{"formula": "(100)-oriented InPS2Se2 surface", "sg": "C2", "case": "top layer S, then Se", "xc": "r2SCAN+rVV10", "surface energy per unit area [J m⁻²]": 0.46}
{"formula": "(211)-oriented skutterudite rhodium triarsenide surface", "case": "top layer As, then 2 Rh and, on the other side, top layer As, then As and As", "xc": "DFT (r2SCAN)", "average surface energy [J m⁻²]": 1.37, "mean tensile surface stress averaged over in-plane directions [N/m]": 0.7}
{"formula": "(110)-oriented BSc5Se4 surface", "sg": "I4/m", "case": "top layer Se, then Sc", "xc": "DFT (r2SCAN)", "surface relaxation Δz of the outer Se atoms (relative to the slab center, outward positive) [Å]": 0.09}
{"formula": "B3V2", "sg": "Cmcm", "case": "dilute solid solution of silicon", "xc": "DFT (r2SCAN)", "remark": "it replaces V", "E_sol at the solubility limit [eV]": 1.99, "ΔV on adding the solute [Å³ per solute atom]": -1.0}
{"formula": "(001)-oriented Ni2RhS4 surface", "sg": "Imma", "case": "top layer Ni2S4, then Ni and, on the other side, top layer Ni, then 2 S", "xc": "DFT (r2SCAN)", "average surface energy [J m⁻²]": 0.69, "mean tensile surface stress averaged over in-plane directions [N/m]": 0.4}
{"formula": "(121)-oriented MnO6Sr2Te surface", "sg": "I4/m", "case": "top layer a half layer of Te, then SrO, from the bulk band edges", "xc": "hybrid DFT (HSE06)", "IP [eV]": 4.20}
{"formula": "Sr2PdSb2", "sg": "C2/m", "case": "(20-1) surface, ending in Sb over Sr", "xc": "r2SCAN+rVV10", "work function Φ [eV]": 3.40}
{"formula": "tetragonal dibarium magnesium disilicate", "case": "silicon-site aluminum (Al_Si), defect formation energy minimized over growth conditions", "xc": "r2SCAN with HSE06 band edges", "remark": "further charges may be stable", "defect formation energy at mid-gap [eV]": 0.35}
{"formula": "monoclinic strontium metaniobate", "case": "missing oxygen atom (v_O), 4e site (0.25, 0.14, 0.37)", "xc": "r2SCAN with HSE06 band edges", "remark": "further charges may be stable", "no-phonon line energy for hole trapping by the defect in charge state +1 [eV]": 4.08, "relaxation energy E_rel (hole capture, initial charge +1) [eV]": 0.71, "mean phonon energy Eph for capture of a hole by the +1 charge state [meV]": 73, "lower limit of the Huang-Rhys parameter for hole capture at q = +1": 9.8, "classical barrier for nonradiative hole capture in charge state +1 [eV]": 3.99, "luminescence band maximum for radiative capture of a hole by the defect with charge +1 [eV]": 3.37}
{"formula": "(001)-oriented Br10O4Pb9 surface", "sg": "P4/n", "case": "top layer Br (out of 5 Br), then a half layer of Br, 4 Br (out of 5 Br) and 4 Pb, from the bulk band edges", "xc": "hybrid DFT (HSE06)", "IP [eV]": 7.29}
{"formula": "wurtzite-derived β-copper(I) gallium oxide", "xc": "DFT (r2SCAN)", "atomic volume [A^3/atom]": 11.9, "observed": "volume = 11.90 Å³/atom (293 K, diffraction)"}
{"formula": "GaN (gallium(III) nitride)", "case": "gallium-site manganese (Mn_Ga)", "xc": "hybrid DFT (HSE06)", "remark": "shallow levels aren't counted", "max. stable charge state [e]": 2, "lower limit of the stable charge-state range [e]": -1}